DFT results

Within MS1, tetragonal niobium oxide arsenate in P4/nmm (remark: doubtful) is found to have a hole mass (harmonic mean over directions) of 2.341 m_e. Within rev-vdW-DF2, trigonal Mo1 Nb1 Se4 in P-3m1 is found to have an energy of formation of -0.77 eV per atom. Within r²SCAN, trigonal Ga1 In1 La6 Mn2 S14 in P3 (ferromagnetic configuration) is found to have a net moment of 0.42 μB per atom. Y2FeCoGe4 in P1 was studied in r²SCAN, where its density equals 6.871 g/cm³, its mean distance to the nearest neighbour equals 2.448 Å, its lattice constant a equals 6.029 Å, its lattice constant b equals 9.092 Å and its lattice constant c equals 9.260 Å. monoclinic Au2 Ga2 S3 Te1 in C2 was studied in LDA, where its computed smallest direct gap equals 0.759 eV. When ScAlO3 (Pnma) is measured, the transverse speed of sound is 4.86 km/s (polycrystal, bulk density 4.15 g/cm3). When ScAlO3 (perovskite, Pnma) is measured, the longitudinal speed of sound is 10.08 km/s (isotropic aggregate). Within GGA-PBEsol, rhombohedral scandium aluminate in R-3 is found to have an elastic constant C13 of 66.60 GPa, an elastic constant C33 of 213.3 GPa, an elastic constant C44 of 88.68 GPa, a Poisson's ratio (Hill average) of 0.245, a longitudinal speed of sound in a polycrystal of 8.568 km/s and a transverse speed of sound in a polycrystal of 4.982 km/s. As measured, unstrained CuInS2 (roquesite, I-42d) has a density of 4.78 g/cm³ (calculated from cell, X-ray cell). As measured, unstrained CuInS2 (P-4m2) has a = 3.932, c = 5.498 Å (single crystal, single-crystal X-ray diffraction). Within HSE, CuAu-type copper indium sulfide (under uniaxial strain of -1% in the [110] direction) is found to have a lattice constant a of 3.933 Å, a lattice constant c of 5.535 Å, a density of 4.704 g/cm³, a mean distance to the nearest neighbour of 2.372 Å, a shortest distance from S to its first shell of neighbours of 2.338 Å and a longest distance from S to its first shell of neighbours of 2.475 Å. When GaAs (F-43m) is measured, the refractive index is 3.3 (298 K). wurtzite gallium(III) arsenide was studied in TPSSh, where its onset of strong absorption (10 per μm) equals 2.587 eV, its reflectance at 589 nm equals 32.91 %, its refractive index at 589 nm equals 3.680, its extinction coefficient at 589 nm equals 0.194, its refractive index at 193 nm equals 1.552 and its extinction coefficient at 193 nm equals 2.954. Within HSE, AgInSnTe4 in I-4 is found to have a computed band gap of 1.37 eV. monoclinic lanthanum disilicate in C2/m was studied in CHGNet 0.3.0 (machine-learned potential) (remark: doubtful: the cell is unstable against strain in DFT), where its shear modulus (Hill average) equals 32.70 GPa, its Young's modulus (Hill average) equals 89.23 GPa, its Poisson's ratio (Hill average) equals 0.364, its longitudinal speed of sound in a polycrystal equals 5.845 km/s, its transverse speed of sound in a polycrystal equals 2.700 km/s and its elastic Debye temperature equals 367.1 K. trigonal Ga3 In1 P1 Sb3 in P3m1 was studied in SevenNet-0 (machine-learned potential), where its volume equals 29.1 Å³ per atom. When HgTe (F-43m) is measured, the refractive index is 3.7. trigonal mercuric telluride in P3₂21 was studied in LAK, where its onset of strong absorption (10 per μm) equals 2.160 eV, its reflectance at 589 nm equals 39.03 %, its refractive index at 589 nm equals 4.306, its extinction coefficient at 589 nm equals 0.313, its refractive index at 193 nm equals 0.996 and its extinction coefficient at 193 nm equals 1.468.